DFT results

r2SCAN gives Sc2AsTe (space group R3m) a volume of 23.0 Å³ per atom. LAK predicts that RbGeO6I (space group P312) has a volume of 15.7 Å³ per atom. r2SCAN gives CoAl2 intermetallic (space group P-62m) a volume of 12.7 Å³ per atom. r2SCAN+D3(BJ) predicts that CuAlCl4 (space group C2) has a volume of 23.5 Å³ per atom. In experiments on CuAlCl4 (Pna21), the volume is 25.06 Å³/atom (293 K, diffraction). PET-OMat-S (machine-learned potential) predicts that AgCu3Ga2 intermetallic (space group P3m1) has a volume of 14.5 Å³ per atom. OFR2 predicts that calcium silver zinc silicide (CaAgZnSi2) (space group I-4m2) has a volume of 18.1 Å³ per atom. PET-MAD-S 1.6 (machine-learned potential) gives Sc2AlN3 (space group I4/mmm) (+0.75% uniaxial strain along [001]) a volume of 10.4 Å³ per atom. rVV10 predicts that V2SSeTe2 (space group R3m) has a volume of 22.6 Å³ per atom. optPBE-vdW gives NbVRh4Sn2 intermetallic (space group Cmmm) (remark: not the ground state) a volume of 16.1 Å³ per atom. PET-OMat-S (machine-learned potential) predicts that TiRhAl2 intermetallic (space group P4mm) has a volume of 15.0 Å³ per atom. LDA gives lead mercury selenide (PbHgSe2) (space group R3m) a volume of 30.2 Å³ per atom. WC gives BaLa3Pd intermetallic (space group Pm-3m) a volume of 38.9 Å³ per atom. SOGGA predicts that KAgZnSeS (space group P-1) has a volume of 24.4 Å³ per atom. r2SCAN gives indium gallium antimonide (InGa2Sb3) (space group Cmc2_1) a volume of 30.8 Å³ per atom. PBEsol+D3(BJ) predicts that Cd2ZnSeTeS (space group Cc) has a volume of 25.6 Å³ per atom. PBEsol predicts that GaAl2N3 (space group I4/mmm) has a volume of 8.7 Å³ per atom. r2SCAN gives V8MoWAl2 intermetallic (space group I4/mmm) a volume of 13.9 Å³ per atom. PBEsol predicts that strontium copper silicide (SrCu2Si) (space group P6_3/mmc) has a volume of 19.1 Å³ per atom. PET-OMAD-S (machine-learned potential) predicts that SrCa2Ga4 intermetallic (space group Immm) (biaxially strained by +1.2% in the (001) plane) has a volume of 25.7 Å³ per atom. mBEEF gives titanium tin oxide (TiSnO4) (space group I-4m2) (biaxially strained by +3% in the (001) plane) a volume of 13.0 Å³ per atom. r2SCAN+D3(BJ) gives TiTa2VC3 (space group R3m) a volume of 11.4 Å³ per atom. PET-OMat-S (machine-learned potential) predicts that TaCu5Al4 intermetallic (space group P4/mmm) has a volume of 13.5 Å³ per atom. r2SCAN gives stannite-type copper zinc germanium selenide a volume of 21.8 Å³ per atom. In experiments on it, the volume is 21.73 Å³/atom (diffraction). PET-OMat-S (machine-learned potential) predicts that Sc2RuNi intermetallic (space group P4/mmm) has a volume of 16.2 Å³ per atom. rVV10 gives Li2ReBr4Cl2 (space group P-1) (remark: not the ground state) a volume of 24.3 Å³ per atom. MS2 gives LaCoH6 (space group R-3m) (-1% biaxial strain in the (0001) plane) a volume of 8.2 Å³ per atom. PBEsol gives Mo3Ni intermetallic (space group Cmmm) a volume of 14.1 Å³ per atom. r2SCAN+D3(BJ) predicts that silicon phosphide (SiP) (space group P-3m1) (biaxially strained by -2% in the (0001) plane) has a volume of 19.9 Å³ per atom. Experiment gives unstrained SiP (Cmc21) a volume of 20.64 Å³/atom (293 K, diffraction). SevenNet-0 (machine-learned potential) predicts that Mn3WV8 (space group P-4m2) has a volume of 13.3 Å³ per atom. HISS predicts that Mg2IrCu3 intermetallic (space group R-3m) has a volume of 14.7 Å³ per atom. PBE0+SOC gives MnAl5 (space group Amm2) a volume of 14.0 Å³ per atom. r2SCAN+D3(BJ) gives CdCu6In intermetallic (space group P-6m2) a volume of 13.4 Å³ per atom.